Computed values

Within r²SCAN, Sr₂CAs₂BrI (Cm) is found to have a conduction-band effective mass of 2.36 m₀.
Within SevenNet-l3i5 (machine-learned potential), BaMgTeSe (Pm) is found to have a formation energy per atom of -1.38 eV/atom.
Within SOGGA, WAlSe₂S₂ (Cmmm) is found to have a calculated Eg of 0.00 eV.
Within HSE, Pt₂PdAl (P4/mbm) is found to have a calculated Eg of 0.00 eV.
Within GGA-PBEsol, Y₂FeZnC (P4/mmm) is found to have a frequency of the lowest Γ-point optical mode (negative values denote imaginary frequencies) of 55.40 cm-1.
rhombohedral Ca3SiO5 (R3m) (-0.5% uniaxial strain along [0001]) was studied in r²SCAN, where its volume per atom equals 13.6 Å³/atom. Experiment gives unstrained Ca3SiO5 (R3m) a volume of 13.10 Å³/atom (diffraction).
RbScO₂ (P4/nmm) was studied in LAK, where its calculated Eg (direct) equals 4.195 eV.
CaB₂O₄ (Cccm) was studied in HISS+SOC, where its calculated Eg (direct) equals 8.374 eV.
Mg2PtO4 (Cmmm) was studied in B1WC, where its calculated Eg (direct) equals 3.570 eV.
Within DFT-LDA, delta′-NbN (P63/mmc) is found to have a N(E) within ~0.2 eV of EF of 0.202 states/eV per atom and an average Fermi velocity of 4.862 10⁵ m/s.
Hf₂Ti₂CN₂ (Imm2) was studied in MACE-MPA-0 (machine-learned potential), where its formation energy per atom equals -1.34 eV/atom.
ScSb3Se4Te2 (Cm) was studied in HSEsol+SOC, where its calculated Eg equals 0.77 eV.
AuAlS₂ (I4̄2d) was studied in PBEsol+U, where its harmonic average of the effective mass of holes over crystal directions equals 0.437 m₀ and its maximum phonon frequency at Γ (simulation cell) equals 438.4 cm-1.
NaAg3SiSe4 (P-43m) was studied in r²SCAN, where its volume per atom equals 30.0 Å³/atom.
LiCaRuGa3 (R3m) (+1.5% biaxial strain in the (0001) plane, other dimensions held) was studied in HSE, where its N(E) within ~0.2 eV of EF equals 0.474 states/eV per atom, its E_strain equals 4.304 meV per atom and its half-trace of the in-plane stress tensor (compression negative) equals 2.488 GPa.
Within SevenNet-0+D3(BJ) (machine-learned potential), CsRbLi4Cl6 (C2/m) is found to have a bulk elastic modulus of 28 GPa.